{"formula": "PbCdSTe", "sg": "R3m, rhombohedral", "xc": "LDA", "V/N [A^3/atom]": 30}
{"formula": "VHfCN", "sg": "P4/nmm, tetragonal", "xc": "BEEF-vdW", "V/N [A^3/atom]": 11}
{"formula": "cesium cobalt oxide (CsCoO2)", "sg": "P4/nmm, tetragonal", "xc": "PBEsol", "remark": "not the ground state; doubtful: it relaxed to a cell whose proportions differ from the given one's by over 8%", "V/N [A^3/atom]": 17}
{"formula": "Al3P2N", "sg": "P-4m2, tetragonal", "xc": "r2SCAN0", "V/N [A^3/atom]": 16}
{"formula": "SnSe2", "sg": "R-3m", "measured": "SnSe2 (P-3m1): volume = 25.73 Å³/atom (diffraction)", "xc": "rev-vdW-DF2", "V/N [A^3/atom]": 28}
{"formula": "NaZn2AlS4", "sg": "I-42m", "xc": "vdW-DF3-opt2", "V/N [A^3/atom]": 21}
{"formula": "InGaPSb", "sg": "R3m, rhombohedral", "xc": "r2SCAN+D3(BJ)", "V/N [A^3/atom]": 27}
{"formula": "Hf3TaV2 intermetallic", "sg": "P4mm, tetragonal", "xc": "HSEsol", "V/N [A^3/atom]": 18}